Co6InO8 [Fm-3m] was studied in MACE-MPA-0 (machine-learned potential) (remark: without LO-TO splitting), where its highest zone-center phonon frequency equals 430 cm⁻¹.
Within PET-OMat-S (machine-learned potential), Cs3Cl2Br [P-6m2] (remark: without LO-TO splitting) is found to have a highest zone-center phonon frequency of 133 cm⁻¹.
Within PBEsol, tetragonal BaTiO3 [P4mm] (remark: without LO-TO splitting) is found to have a highest zone-center phonon frequency of 520 cm⁻¹. When it is measured, the highest zone-centre phonon is 515 cm⁻¹ (single crystal, Raman).
HfTa [Pm-3m] (-2.25% biaxial strain in the (001) plane) was studied in r²SCAN (remark: without LO-TO splitting), where its highest zone-center phonon frequency equals 142 cm⁻¹.
CuPd₅P [P4/mmm, no. 123] was studied in SevenNet-l3i5 (machine-learned potential) (remark: without LO-TO splitting), where its highest zone-center phonon frequency equals 315 cm⁻¹.
Hg₃BeSeTe₃ [Amm2, no. 38] was studied in PBEsol (remark: without LO-TO splitting), where its highest zone-center phonon frequency equals 438 cm⁻¹.
Within PET-OMat-S (machine-learned potential), VTa8 [I4/mmm] (remark: without LO-TO splitting) is found to have a highest zone-center phonon frequency of 188 cm⁻¹.
Within PET-OMat-S (machine-learned potential), NbZn4 [R-3m] (remark: without LO-TO splitting) is found to have a highest zone-center phonon frequency of 204 cm⁻¹.
Within EAM (force field), NiAu₆Co₂ [Fmmm, no. 69] (remark: without LO-TO splitting) is found to have a highest zone-center phonon frequency of 200 cm⁻¹.
Y4Ir7Pb6 [Im-3m] was studied in PET-OMAD-S (machine-learned potential) (remark: without LO-TO splitting), where its highest zone-center phonon frequency equals 180 cm⁻¹.
A two-dimensional structure of GeSeTe (strained -1% along both in-plane axes) was studied in SevenNet-0 (machine-learned potential) (remark: without LO-TO splitting), where its highest zone-center phonon frequency equals 221 cm⁻¹.
Co₄Pt₄Fe [I4/mmm, no. 139] was studied in PET-OMat-S (machine-learned potential) (remark: without LO-TO splitting), where its highest zone-center phonon frequency equals 253 cm⁻¹.